In the lab, unstrained LiAl (Fd-3m) shows a resistivity of 21 μΩ cm (295 K). We ran PBEsol on LiAl [Fd-3m] (on the lattice of LiZn) and found that its room-temperature resistivity is 31.0 μΩ cm. When D022 HfAl3 [I4/mmm] is calculated with PBEsol, the room-temperature resistivity is 9.9 μΩ cm. As measured, unstrained ScAs (Fm-3m) has a resistivity of 219 μΩ cm (powder, 300 K, four-lead). When NaCl-type ScAs (+2% (001) biaxial strain, out-of-plane dimension fixed) is calculated with PBEsol, the room-temperature resistivity is 16.8 μΩ cm. When B2 CuY is calculated with r2SCAN, the room-temperature resistivity is 18.8 μΩ cm. We ran r2SCAN on A15 IrNb$_{3}$ (at the lattice parameters of Nb$_{3}$Au) and found that its room-temperature resistivity is 28.9 μΩ cm. We ran PBEsol on WMoSi$_{4}$ [Cmmm, #65] and found that its room-temperature resistivity is 12.8 μΩ cm. When Ni$_{3}$C [P6$_{3}$22, #182] (at the lattice parameters of Ni$_{3}$N) is calculated with PBEsol, the room-temperature resistivity is 15.6 μΩ cm. When TiRu2Al [P4/mmm] is calculated with r2SCAN, the room-temperature resistivity is 10.5 μΩ cm. We ran r2SCAN on AlBaSi [P-6m2, #187] and found that its room-temperature resistivity is 76.7 μΩ cm. When CsCl-type RuTi is calculated with r2SCAN, the room-temperature resistivity is 5.3 μΩ cm. When IrCu [P-6m2] is calculated with PBEsol, the room-temperature resistivity is 20.0 μΩ cm. When Li3In2 [R-3m] is calculated with PBEsol, the room-temperature resistivity is 11.5 μΩ cm.